Simulation summary

* BaAgNaSe₂ (Cmme): DFT-HSE06 elastic Debye temperature θD 183.4 K
* LaGaPBi (C222₁): r²SCAN-L (remark: doubtful: it includes the strain energy of another functional's geometry) E_f -0.74 eV atom⁻¹
* BeZn₂SeTe₂ (P3m1): PBEsol+D3(BJ) CBM effective mass 0.12 m₀
* HfTi₂N₃ (C2/m): DFT-r2SCAN cell length a 9.715 Å, cell length b 4.348 Å, lattice parameter c 6.160 Å, crystallographic density Dx 8.498 g/cc, mean nearest-neighbour distance 2.118 Å, angle β between the conventional lattice vectors a and c 108.2 deg
* NaHg₂GaS₄ (I4̄2m), under biaxial strain of +0.75% in the (001) plane: DFT-PBEsol calculated band-gap energy 0.71 eV
* U2OsC2 (I4/mmm): DFT-PBEsol total magnetic moment per atom 0.02 Bohr magnetons per atom
* Fe₅Ni₄Si₃ (Imm2), Imm2-ordered, unlike-pair fraction 67%: N12 (remark: doubtful: it includes the strain energy of another functional's geometry) E_f -0.43 eV atom⁻¹
* Pb₂CrWO₆ (Fm3̄m), uniaxial [110] strain of +1.6%: DFT-r2SCAN cell volume per atom 12.4 Å³/atom
* Hf₂ZrTiN₄ (C2/m), under biaxial strain of +1.5% in the (100) plane: DFT-PBEsol calculated band-gap energy 0.00 eV
* BiTlF₆ (R3̄): HSEsol calculated band-gap energy 3.85 eV
* CrOCl, 2D sheet: DFT-HSE06 calculated band-gap energy 3.40 eV
* Hf₃WN₆ (Cmc2₁): r²SCAN0 calculated band-gap energy 3.67 eV
* Ca₂Au₂Cd₃ (C2/m): optB86b-vdW density of states N(E) averaged over approximately EF ± 0.2 eV 0.427 states/eV per atom
* Ag₂In₂S₃Te (C2): DFT-HSE06 CBM effective mass 0.14 m₀
* TaWMoS₆ (Cm): BEEF-vdW (remark: doubtful: it includes the strain energy of another functional's geometry) E_f -0.93 eV atom⁻¹
* ilmenite-type ZnGeO₃ (R3̄), shear strain of +3% between the [11̄00] and [0001] directions: DFT-HSE06 calculated min. direct gap 4.596 eV, strain energy Es 0.907 meV/atom, shear stress 0.925 GPa
* C10H4Bi2S2 (P21/c), -1% biaxial strain in the (001) plane: HSE06+D3(BJ) cell volume per atom 13.4 Å³/atom
* ordered ZnS₀.₅Te₀.₅ (I4̄2d): DFT-r2SCAN E_f -0.74 eV atom⁻¹
* Co₂AgSi₄ (R3̄m): PET-OMat-S (machine-learned potential) elastic stiffness c44 12.38 GPa, νH 0.374, vL (polycrystal) 5.382 km/s, transverse elastic wave velocity in the polycrystal 2.417 km/s, elastic Debye temperature θD 333.3 K
* SrAu₂In₂ (P4/nmm): DFT-HSE06 density of states N(E) averaged over approximately EF ± 0.2 eV 0.394 states/eV per atom
* MgTaCo₂ (Fm3̄m): DFT-r2SCAN density of states N(E) averaged over approximately EF ± 0.2 eV 0.347 states/eV per atom, average Fermi velocity 4.441 10⁵ m/s, spin polarization near the Fermi level 91.17 %, GH 97.52 GPa, Young's modulus E in the Hill approximation 246.2 GPa, elastic stiffness c11 280.8 GPa
* α-quartz GeO₂ (P3₁21), uniaxial [0001] strain of -2%: PET-MAD-S 1.6 (machine-learned potential) cell volume per atom 13.6 Å³/atom [experimental value: unstrained GeO2 (P3121): volume = 13.54 Å³/atom (298 K, diffraction)]
* ordered HgSe₀.₅Te₀.₅ (I2₁2₁2₁): DFT-r2SCAN crystallographic density Dx 7.769 g/cc, mean nearest-neighbour distance 2.715 Å, cell length a 6.379 Å, cell length b 6.400 Å, lattice parameter c 25.46 Å
* Al₃As₂Sb (Immm): DFT-HSE06 (remark: without LO-TO splitting) highest Γ-point phonon frequency 295 cm⁻¹